Within DFT (PBEsol), La2ZnSnBi3 [P-4m2, #115] is found to have an average volume per atom of 29.0 Å3/atom.
When Ba2ZnS3 (Pnma) is measured, the volume is 26.74 Å³/atom (diffraction). Ba2ZnS3 [Pnma, #62] was studied in r2SCAN meta-GGA, where its average volume per atom equals 26.9 Å3/atom.
TiTe5 [Cmcm] was studied in optB86b-vdW, where its average volume per atom equals 31.4 Å3/atom.
Within r2SCAN meta-GGA, Ba2Ag3In [Cm, #8] is found to have an average volume per atom of 29.2 Å3/atom.
Ca3Sn2O7 [Cmc21, #36] was studied in r²SCANh, where its average volume per atom equals 12.9 Å3/atom.
Experimentally, CaNi4B (P6/mmm) has a volume of 12.68 Å³/atom (diffraction). CaNi4B [P6/mmm, #191] was studied in r2SCAN meta-GGA, where its average volume per atom equals 12.2 Å3/atom.
Within r2SCAN meta-GGA, Ti4Pd15Au [P4/mmm] is found to have an average volume per atom of 14.9 Å3/atom.
Ca2Pt7InP3 [I-4m2, #119] was studied in r2SCAN meta-GGA, where its average volume per atom equals 17.1 Å3/atom.
Within r2SCAN meta-GGA, BiTiRuO6 [P312, #149] is found to have an average volume per atom of 12.7 Å3/atom.
Within r²SCAN+rVV10, Li2Ag [P6/mmm] is found to have an average volume per atom of 15.9 Å3/atom.
ScZrPb [P4/nmm] was studied in r2SCAN meta-GGA, where its average volume per atom equals 24.4 Å3/atom.
Mg3MoN4 [Pmn21, #31] was studied in r²SCANh, where its average volume per atom equals 12.7 Å3/atom.